tetragonal In2BP3 [#119] (-3.6% biaxial strain in the (001) plane) was studied in AM05, where its volume equals 19.3 Å³/atom. Y3CuAl3Ge2 [P-62m] was studied in MS2, where its density of states within about 0.2 eV of the Fermi level equals 0.422 states/eV per atom. Within LDA+U, Sr2MnSnO6 [I4/m] (+1.2% biaxial strain in the (001) plane) is found to have a largest spin moment on one atom of 2.855 μB. AgTlS [P3m1] (on the lattice of KTlS) was studied in N12, where its calculated smallest direct gap equals 0.518 eV. orthorhombic TaRuNiCu [#47] (-2.4% biaxial strain in the (001) plane, other dimensions held) was studied in HSE06 hybrid DFT (remark: without LO-TO splitting), where its highest zone-center phonon frequency equals 282 cm-1. Within r²SCAN0, orthorhombic MgZn2Se2Te [#44] is found to have a calculated smallest direct gap of 3.197 eV. tetragonal Al3AsSb2 [#119] was studied in r²SCAN+rVV10, where its hole mass (harmonic mean over directions) equals 0.218 m_e. Within HSE06 hybrid DFT, rhombohedral Hf2TaNb3N6 [#155] is found to have a density of states within about 0.4 eV of the Fermi level of 0.254 states/eV per atom. trigonal CaScLi2Ga2 [#164] was studied in r2SCAN meta-GGA, where its density of states within about 0.2 eV of the Fermi level equals 0.553 states/eV per atom. Within PET-OMat-S (machine-learned potential), orthorhombic Cu2SnTe3 [#44] (at 4.5 GPa) is found to have a lowest optical phonon at the zone centre (negative if imaginary) of 34.57 cm⁻¹. CaPr2S3 [P-3m1] was studied in PBEsol+U+D3(BJ)-ATM, where its volume equals 23.6 Å³/atom. Within HSE12s, wolframite-type InVO4 is found to have a calculated band gap of 3.33 eV. Ge5C [P21] (+4.5% uniaxial strain along [010], other dimensions held) was studied in DFT (PBEsol), where its density of states within about 0.4 eV of the Fermi level equals 0.328 states/eV per atom. rhombohedral InCu2Sn4 [#166] (+2% biaxial strain in the (11-20) plane, other dimensions held) was studied in r2SCAN meta-GGA, where its density of states within about 0.2 eV of the Fermi level equals 0.382 states/eV per atom, its energy relative to the unstrained cell equals 7.170 meV/atom and its mean in-plane stress, positive in tension equals 2.389 GPa. rhombohedral NaHSe [#166] was studied in PBEsol+D3, where its formation energy equals -0.69 eV/atom. When NaHSe (II, R-3m) is measured, the formation enthalpy is -27.8 kcal/mol, or -0.402 eV/atom. Within HSE12, orthorhombic In2S3 [#44] is found to have a calculated smallest direct gap of 2.277 eV. When In2S3 (β, tetragonal, spinel type, I41/amd) is measured, the smallest direct gap is 2.03 eV. B2 PdCu [#221] (at 8 GPa) was studied in PET-OMAD-S (machine-learned potential), where its volume equals 12.4 Å³/atom. In experiments on PdCu (Pm-3m) at ambient pressure, the volume is 13.34 Å³/atom (diffraction). monoclinic K2AcScSe4 [#10] (on the lattice of K2AcYSe4) was studied in DFT (PBEsol), where its lowest optical phonon at the zone centre (negative if imaginary) equals 58.49 cm⁻¹, its mean electronic relative permittivity equals 5.811 and its long-wavelength refractive index (mean over directions) equals 2.411. Y2ScInN4 [Cmmm] (-1% uniaxial strain along [010]) was studied in rVV10, where its volume equals 13.8 Å³/atom. Within HSE06 hybrid DFT, orthorhombic Pb2SnSSe2 [#42] is found to have a calculated band gap of 0.33 eV. Within OFR2, Ag2Au2SnSb [P4mm] is found to have a formation energy of -0.05 eV/atom. Within PBEsol0, rhombohedral Pb2Sn2SeTe3 [#160] (-0.5% biaxial strain in the (0001) plane) is found to have a calculated smallest direct gap of 1.013 eV, an energy relative to the unstrained cell of 0.407 meV/atom and a mean in-plane stress, positive in tension of -0.389 GPa. Within HSE06 hybrid DFT, tetragonal CsCaTlF4 [#107] is found to have a calculated smallest direct gap of 5.777 eV and a hole mass (harmonic mean over directions) of 1.675 m_e. Within SevenNet-0 (machine-learned potential), orthorhombic BaAg2SiS4 [#23] is found to have a volume of 23.9 Å³/atom. rhombohedral BaPdAu2 [#166] was studied in PET-MAD-S 1.6 (machine-learned potential), where its shear modulus (Hill average) equals 21.33 GPa, its Young's modulus (Hill average) equals 57.09 GPa, its elastic constant C11 equals 116.5 GPa, its elastic constant C12 equals 56.63 GPa, its elastic constant C13 equals 24.71 GPa and its elastic constant C33 equals 95.48 GPa. rhombohedral HgO [#160] was studied in HSE06 hybrid DFT, where its density of states within about 0.2 eV of the Fermi level equals 0.045 states/eV per atom. monoclinic CdMgZnS3 [#9] was studied in PET-OMAD-S (machine-learned potential), where its bulk modulus equals 63 GPa. tetragonal SnSi6C [#111] (+1.2% biaxial strain in the (001) plane) was studied in HSEsol, where its volume equals 18.5 Å³/atom. Within MACE-MPA-0+D3(BJ) (machine-learned potential), chalcopyrite CdSnAs2 [#122] (-0.8% biaxial strain in the (110) plane) (remark: without LO-TO splitting) is found to have a highest zone-center phonon frequency of 223 cm-1. cubic HfTiNi4 [#216] was studied in vdW-DF2, where its density of states within about 0.4 eV of the Fermi level equals 1.214 states/eV per atom. hexagonal AgAlB4 [#191] was studied in HSE06 hybrid DFT (remark: doubtful: it includes the strain energy of another functional's geometry), where its formation energy equals 0.16 eV/atom. Within HSE06 hybrid DFT, trigonal AuAl3P4 [#156] is found to have a density of states within about 0.2 eV of the Fermi level of 0.210 states/eV per atom, a shear modulus (Hill average) of 32.31 GPa, a Young's modulus (Hill average) of 86.56 GPa, an elastic constant C11 of 141.1 GPa, an elastic constant C12 of 63.68 GPa and an elastic constant C13 of 57.73 GPa.